compound & symmetry & case & theory & remark & result & expt. \\
\hline
rock salt ZrN & Fm$\bar{3}$m, cubic & - & DFT-PBE & doubtful & mean Fermi velocity 9.993 10⁵ m/s & - \\
cubic RuSrO$_{3}$ & - & - & DFT (r2SCAN) & - & magnetic moment 0.4 μB/atom & RuSrO3 (GdFeO3-type orthorhombic perovskite, Pnma): saturation moment per atom = 0.32 μB (approximate) \\
GaIn$_{5}$P$_{2}$As$_{4}$ & Cm, monoclinic & - & TPSS & - & volume 27 Å³/atom & - \\
La2In & P63/mmc & +3% biaxial strain in the (0001) plane & MACE-MPA-0 (machine-learned potential) & - & energy relative to the unstrained cell 14.30 meV/atom; mean in-plane stress, positive in tension 2.180 GPa & - \\
Ta$_{3}$Si$_{5}$ & Pmmm, orthorhombic & - & PET-OMat-S (machine-learned potential) & without LO-TO splitting & highest zone-center phonon 403 cm-1 & - \\
Al$_{2}$BiLaO$_{6}$ & I$\bar{4}$2m, tetragonal & - & revTPSS & - & electron effective mass 0.28 m_e & - \\
Nb$_{2}$Ta$_{3}$C$_{5}$ & C2/m, monoclinic & -2.4% biaxial strain in the (001) plane & DFT-PBE & - & theoretical band gap 0.0 eV & - \\
Fe$_{3}$Y & R$\bar{3}$m, rhombohedral & -2.4% biaxial strain in the (0001) plane & SevenNet-l3i5 (machine-learned potential) & - & energy relative to the unstrained cell 8.568 meV/atom; mean in-plane stress, positive in tension -3.796 GPa & - \\
WSSe & P$\bar{6}$m2, hexagonal & -2.4% biaxial strain in the (0001) plane & LDA (VWN) & - & theoretical band gap 0.5 eV & WSSe (P3m1): optical gap = 1.9 eV (film, 1 layer, 0 K, photoluminescence) \\
SnVSe$_{4}$ & P3m1, trigonal & - & PBE+D3(BJ) & - & volume 23 Å³/atom & - \\
AlSc$_{2}$Y$_{2}$N$_{5}$ & Cm, monoclinic & -3.6% uniaxial strain along [100], other dimensions held & vdW-DF-cx & - & theoretical band gap 0.3 eV & - \\
InGaSeTe & P-6m2 & +1.2% uniaxial strain along [11-20] & PBE+D3(BJ) & - & lowest optical phonon at the zone centre (negative if imaginary) 17.70 cm⁻¹ & - \\
Ga3AlAs4 & P3m1 & +1.5% uniaxial strain along [0001] & MACE-MPA-0+D3(BJ) (machine-learned potential) & without LO-TO splitting & highest zone-center phonon 341 cm-1 & - \\
SnGe$_{4}$SeTe$_{4}$ & Cm, monoclinic & +1% biaxial strain in the (010) plane & DFT (r2SCAN) & - & volume 29 Å³/atom & - \\
In$_{2}$O$_{3}$ & Pnma, orthorhombic & - & DFT-PBE & - & formation energy -1.3 eV/atom & In2O3 (Ia-3): formation enthalpy = -925.27 kJ/mol (298 K) \\
HfTi3Si8 & Amm2 & - & DFT-PBEsol & - & lattice constant a 7.160 Å; lattice constant b 3.562 Å; lattice constant c 13.65 Å; density 5.217 g/cm³; mean distance to the nearest neighbour 2.501 Å & - \\
SnSi9 & I-4 & on the lattice of GeSi9 & GFN1-xTB (tight binding) & without LO-TO splitting & highest zone-center phonon 477 cm-1 & - \\
alpha-NaOH & Cmcm & +1.5% biaxial strain in the (001) plane & PBEsol+D3(BJ) & - & electron effective mass 0.48 m_e & - \\
TiSrO$_{3}$ & Imma, orthorhombic & on the lattice of SrSnO3 & WC & - & theoretical band gap 1.6 eV & unstrained TiSrO3 (perovskite, Pm-3m): band gap = 3.25 eV (ellipsometry) \\
AlInScN$_{3}$ & P$\bar{3}$m1, trigonal & P-3m1 order with 33% unlike pairs & DFT (r2SCAN) & - & volume 11 Å³/atom & - \\
Zn$_{4}$Cd$_{4}$S$_{3}$Te$_{5}$ & P3m1, trigonal & - & Stillinger-Weber (force field) & - & elastic constant C44 23.19 GPa; Poisson's ratio (Hill average) 0.320; longitudinal speed of sound in a polycrystal 4.101 km/s; transverse speed of sound in a polycrystal 2.110 km/s; elastic Debye temperature 233.7 K & - \\
AgO & P42/mmc & +1.6% biaxial strain in the (001) plane, other dimensions held & DFT-PBE & without LO-TO splitting & highest zone-center phonon 421 cm-1 & - \\
cubic ZrO$_{2}$ & Fm$\bar{3}$m, cubic & - & DFT-PBEsol & - & bulk modulus 255 GPa & ZrO2 (cubic, Fm-3m): bulk modulus = 239 GPa (film, nanostructure, nanocrystalline, 5-10 nm grains, stabilizer-free, derived from indentation, nanoindentation) \\
Ca4Mn2O7 & Cmce & - & PBE+U & - & largest spin moment on one atom 3.700 μB & - \\
Ga$_{2}$SeS & P$\bar{6}$m2, hexagonal & - & PBE+D3(BJ) & - & bulk modulus 32 GPa & - \\
AlBNSb & R3m & - & DFT (r2SCAN) & - & density of states within about 0.2 eV of the Fermi level 0.148 states/eV per atom & - \\
K3TaNb2O9 & Amm2 & +4.5% biaxial strain in the (100) plane & DFT-PBEsol & doubtful & hole mass (harmonic mean over directions) 1.696 m_e & - \\
W$_{2}$ZnMgO$_{8}$ & P2, monoclinic & - & PET-OMat-S (machine-learned potential) & - & volume 12 Å³/atom & - \\
CuAuTi$_{2}$Si$_{4}$ & P$\bar{4}$m2, tetragonal & at 15 GPa & DFT (r2SCAN) & - & density of states within about 0.2 eV of the Fermi level 0.405 states/eV per atom & - \\
MgI$_{2}$O$_{6}$ & P2$_{1}$, monoclinic & +4.5% shear strain between [010] and [001] & MACE-MPA-0+D3(BJ) (machine-learned potential) & - & energy relative to the unstrained cell 3.051 meV/atom; shear stress 1.491 GPa & - \\
NaO$_{3}$Cl & P2$_{1}$/m, monoclinic & - & HSE06@PBE & - & theoretical band gap 6.8 eV & - \\
AlSc$_{2}$YN$_{4}$ & I$\bar{4}$m2, tetragonal & - & SevenNet-0+D3(BJ) (machine-learned potential) & - & formation energy -1.7 eV/atom & - \\